Q: What does PET-MAD-S 1.6 (machine-learned potential) give for Hg3ZnSe2TeS (space group Pm)?
A: The volume per atom is 28.3 Å³/atom.

Task: estimate the PBE result for monoclinic Cd2Hg2TeSSe2 (space group Pm).
Answer: volume per atom 31.2 Å³/atom

Q: What does PBE give for tetragonal titanium disulfide (TiS2) (space group I-42d)?
A: The volume per atom is 26.8 Å³/atom.
Experiment gives TiS2 (C2/m) a volume of 39.12 Å³/atom (diffraction).

Q: What does PET-OMat-S (machine-learned potential) give for hexagonal RhCo (space group P6_3/mmc)?
A: The volume per atom is 12.7 Å³/atom.

Q: What does SCAN give for cubic ordered CdSe0.25S0.75 (space group P-43m)?
A: The volume per atom is 26.0 Å³/atom.

Q: What does PBEsol give for tetragonal Ti2CO2 (space group I-4m2)?
A: The volume per atom is 12.5 Å³/atom.

Task: estimate the r2SCAN result for tetragonal GaSn (space group I-4m2).
Answer: volume per atom 23.1 Å³/atom

Q: What does PBE give for tetragonal Ba2HfO4 (space group I4/mmm)?
A: The volume per atom is 16.9 Å³/atom.

Task: estimate the EAM (force field) result for TiCoNi2Al2 (space group P3m1).
Answer: volume per atom 13.7 Å³/atom

Q: What does PBEsol give for monoclinic MoAg (space group P2_1/m)?
A: The volume per atom is 16.0 Å³/atom.

Q: What does PBEsol give for tetragonal CoNiIn2 (space group P4/mmm)?
A: The volume per atom is 14.8 Å³/atom.

Task: estimate the PET-MAD-S 1.6 (machine-learned potential) result for chalcopyrite BeSnAs2.
Answer: volume per atom 22.3 Å³/atom

Task: estimate the PBE result for rocksalt lutetium nitride.
Answer: volume per atom 13.4 Å³/atom
As measured, LuN (Fm-3m) has a volume of 13.53 Å³/atom (diffraction).

Task: estimate the PBEsol result for rhombohedral rhodium trifluoride (RhF3) (space group R-3c).
Answer: volume per atom 11.7 Å³/atom
Experiment gives RhF3 (R-3c) a volume of 11.64 Å³/atom (diffraction).

Task: estimate the SevenNet-l3i5 (machine-learned potential) result for SnGeSi4O12 (space group C2).
Answer: volume per atom 14.2 Å³/atom

Task: estimate the PET-OMat-S+D3(BJ) (machine-learned potential) result for Sn2GeSe6 (space group C2/m).
Answer: volume per atom 24.3 Å³/atom

Q: What does MACE-MPA-0 (machine-learned potential) give for monoclinic ScLuO3 (space group C2/m)?
A: The volume per atom is 12.3 Å³/atom.

Task: estimate the PBE result for monoclinic Ir3Al4 (space group C2/m).
Answer: volume per atom 17.4 Å³/atom

Task: estimate the non-SCC DFTB (tight binding) result for orthorhombic tridymite (SiO2) (space group C2221).
Answer: volume per atom 13.9 Å³/atom
Measurements on it find a volume of 15.08 Å³/atom (diffraction).

Q: What does GFN1-xTB (tight binding) give for SiGe (space group C2/m)?
A: The volume per atom is 23.2 Å³/atom.

Q: What does PBE+D3(BJ) give for tetragonal AlCu (space group P4/mmm)?
A: The volume per atom is 12.9 Å³/atom.
Experiment gives AlCu (C2/m) a volume of 14.03 Å³/atom (diffraction).

Q: What does PBE give for monoclinic BaSrZrRuO6 (space group Cm)?
A: The volume per atom is 13.8 Å³/atom.

Task: estimate the PBE result for ThCr2Si2-type BaRu2As2 (space group I4/mmm).
Answer: volume per atom 21.7 Å³/atom

Q: What does PBEsol give for cubic LiPdAgIn (space group F-43m)?
A: The volume per atom is 16.2 Å³/atom.